Computed values

TaHfCN (space group R3m, no. 160) by PBEsol → mass density 14.26 g/cc, average nearest-neighbor distance 2.219 Å, length of lattice vector a 3.163 Å, lattice constant c 15.54 Å, average distance from the Ta site to its 6 nearest neighbors 2.222 Å
ordered TaAs₀.₅P₀.₅ (space group Imm2, no. 44), -2.25% isotropic strain within the (001) plane by PET-MAD-S 1.6 (machine-learned potential) → average volume per atom 16.1 Å³ per atom
TlNbSe₂Te₂ (space group P6̄m2, no. 187) by r2SCAN+D3(BJ) → mass density 7.643 g/cc, average nearest-neighbor distance 2.816 Å, length of lattice vector a 3.796 Å, lattice constant c 12.37 Å, average distance from the Tl site to its 6 nearest neighbors 2.825 Å
ordered Zr₀.₂₅Ti₀.₇₅O₂ (space group Cm, no. 8), +3% isotropic strain within the (010) plane by rigid-ion Morse (force field) → average volume per atom 12.7 Å³ per atom
HfTi₂NbSi₄ (space group Pmmm, no. 47), +2.4% biaxial (001) strain at constant perpendicular cell length by r2SCAN → average nearest-neighbor distance 2.650 Å, shortest center-to-vertex distance in the Nb coordination polyhedron 2.635 Å, longest center-to-vertex distance in the Nb coordination polyhedron 2.968 Å
CdSiS₂ (space group P6̄m2, no. 187) by rev-vdW-DF2 → average volume per atom 22.1 Å³ per atom
AgCuAl₄ (space group P4/mmm, no. 123) by LAK → near-Fermi-level density of states (DOS, window half-width ≈ 0.2 eV) 0.271 states/eV per atom
ordered Ge₀.₇₅Si₀.₂₅O₂ (space group P2/m, no. 10) by mBJ → calculated Eg 4.07 eV
ZrOS (space group P213), +2.25% biaxial strain in the (001) plane by PBE → effective mass of electrons 1.00 m_e
perovskite strontium cobaltite, -2.4% isotropic strain within the (001) plane by LDA → magnetic moment 0.50 μ_B/atom; vs observed: unstrained SrCoO3 (cubic perovskite, Pm-3m): saturation moment per atom 0.5 μB
thortveitite-type scandium disilicate, +3% biaxial (001) strain at constant perpendicular cell length by PET-MAD-S 1.6 (machine-learned potential) → strain energy per atom 22.45 meV/atom, average of the two in-plane principal stresses (tension taken as positive) 9.813 GPa
Co6PtPd (space group P4/mmm) by PW91 → magnetic moment 1.38 μ_B/atom
gallium-II (space group I4̄3d, no. 220), +1% isotropic strain within the (111) plane by revPBE+D3(BJ) → near-Fermi-level density of states (DOS, window half-width ≈ 0.2 eV) 0.396 states/eV per atom
SrSnSe₃ (space group P6₃/mmc, no. 194) by PBEsol → near-Fermi-level density of states (DOS, window half-width ≈ 0.2 eV) 0.456 states/eV per atom
PdPtSe₂S₂, ultrathin sheet, uniaxial strain of +2.25% parallel to the shortest primitive vector, no Poisson relaxation by PET-OMAD-S+D3(BJ) (machine-learned potential) → strain energy per atom 4.651 meV/atom, uniaxial stress (tension positive) 1.285 N/m
SnMgO₂ (space group P4mm, no. 99) by PBE+D3(BJ) → effective mass of electrons 0.50 m_e